DFT results

C15 Rh₂Yb by HSEsol => density of states within about 0.4 eV of the Fermi level 1.388 states/eV per atom, spin polarisation near the Fermi level -13.93 %, largest spin moment on one atom 0.099 μB
monoclinic lutetia (C2/m) by r2SCAN => volume 12.8 Å³ per atom [measured: Lu2O3 (I213): volume 14.02 Å³/atom (diffraction)]
PdCoSi₄ (R-3m), neutral Pd vacancy, supercell size: 24 atoms, reference: pure elements by OFR2 (remark: doubtful: it includes the strain energy of another functional's geometry) => defect formation energy 2.57 eV
MgSe2 (R-3m) by TPSSh (remark: doubtful) => calculated widest gap near the Fermi level 0.668 eV, calculated gap between filled and empty levels 0.668 eV
ordered AlAs₀.₃₇₅Sb₀.₆₂₅ (Pm) by N12 => calculated widest gap near the Fermi level 0.844 eV, calculated gap between filled and empty levels 0.844 eV
L10 IrV (P4/mmm) by TM => density of states within about 0.4 eV of the Fermi level 1.057 states/eV per atom
VK₂Br₆ (Fm-3m) by PBEsol => energy of formation -1.36 eV per atom
Al₄Mo (Cm), Bi substitutional on Al (site 1 of 7), 8.33% Bi substitution by HSE06 => density of states within about 0.4 eV of the Fermi level 0.240 states/eV per atom
RhCu4Zn5 (P4/mmm), (110) surface, 8.3 Å film by HSE06 => density of states within about 0.2 eV of the Fermi level 0.293 states/eV per atom
SnAl₂Sr₃O₉ (P-3m1) by PBEsol (remark: doubtful: the average over energy may be far from the value at the Fermi level itself, and can even change the other way) => density of states within about 0.4 eV of the Fermi level 0.586 states/eV per atom
Y3NbRu4 (P4/mmm), Ir substituting for Ru (8-fold site), 1 in 16 by GAM => density of states within about 0.4 eV of the Fermi level 0.559 states/eV per atom
Ni₂Ti₆N (C2/m) by LDA => density of states within about 0.2 eV of the Fermi level 0.880 states/eV per atom
Fe₁₃Ge₃ (Pm-3m) by r2SCAN => density of states within about 0.4 eV of the Fermi level 0.644 states/eV per atom, spin polarisation near the Fermi level -45.43 %, largest spin moment on one atom 2.819 μB
SrVZnF6 (P312), (11-20) surface, 10.8 Å film by HISS (remark: doubtful: it includes the strain energy of another functional's geometry) => surface energy 0.63 J/m²
CuPd₇ (Fm-3m), neutral Pd vacancy (next to 2 Cu and 10 Pd), 32-atom simulation cell by r2SCAN => mean outward shift of the defect site's first shell of neighbours -0.048 Å, largest shift of a host atom 0.064 Å
Pd₂YSb, (11-20) film, about 11 Å thick, orientation given in the ordered crystal's axes, with nickel in place of the outermost palladium by SG4 => work function 3.79 eV